Computed values

ordered MoS1.5Se0.5, two-dimensional (2D) nanosheet
functional: PBE
remark: doubtful
harmonic mean of the directional hole effective masses: 0.597 m0

KTlAl2Cl8 [No. 65]
functional: vdW-DF-cx
electron effective mass: 0.59 m0

Ga2NP [No. 156], with the lattice vectors of Al2NP
functional: PET-OMat-S (machine-learned potential)
minimum optical phonon frequency ω_min at the Γ point (imaginary modes negative): 85.87 cm-1

CoCu [No. 187]
functional: PBEsol
remark: without LO-TO splitting
highest-frequency Γ mode without LO–TO splitting: 277 cm-1

AuCu3-type ScIn3
functional: PBEsol
ρ_calc: 7.336 g/cc
average nearest-neighbour interatomic distance: 3.147 angstrom
lattice constant a: 4.450 angstrom
In-site bond length averaged over the 12 nearest neighbours: 3.147 angstrom
observed: a = 4.46 Å (diffraction)

ZrCuSi2 [No. 129]
functional: AM05
volume per atom: 15.1 Å³ per atom

NbGe2Sb [No. 160]
functional: SCAN
remark: doubtful: it includes the strain energy of another functional's geometry
ΔH_f: 0.09 eV/atom

ordered In0.5Al0.5As0.25Sb0.75 [No. 25], with the lattice vectors of In2Al2PSb3
functional: vdW-DF-C09
calculated band-gap energy: 0.23 eV

Sn6C5Ge [P3m1]
functional: rev-vdW-DF2
ρ_calc: 6.484 g/cc
average nearest-neighbour interatomic distance: 2.240 angstrom
lattice constant a: 3.644 angstrom
lattice parameter c: 18.82 angstrom
average first-shell bond length around the Sn site: 2.217 angstrom

Nb [Im-3m], at 12 GPa
functional: LDA
near-Fermi-level density of states (DOS, window half-width ≈ 0.2 eV): 1.371 states/eV per atom
mean carrier speed at the Fermi energy: 6.076 10⁵ m/s
Drude ħω_p (rms average over x, y and z): 10.19 eV
ρ × λ (directional average): 3.579 10⁻¹⁶ Ω m²
observed: Nb (Im-3m) at ambient pressure: plasma energy = 7.91 eV (from infrared Drude fit, optical), product of resistivity and mean free path = 3.72 10⁻¹⁶ Ω m² (the material constant of Mayadas et al.)

MnFePtNi5 [No. 74]
functional: PBE
near-Fermi-level density of states (DOS, window half-width ≈ 0.4 eV): 0.814 states/eV per atom
near-E_F spin polarization: -28.55 %
maximum atom-resolved spin moment: 3.439 μB
ΔE vs. Amm2 order: -0.670 meV per atom

Co4Pd [No. 63], uniaxially strained by +1.5% along [100]
functional: PBE
distance from Co to its farthest first-shell neighbor: 3.048 angstrom
average lateral strain: -0.496 %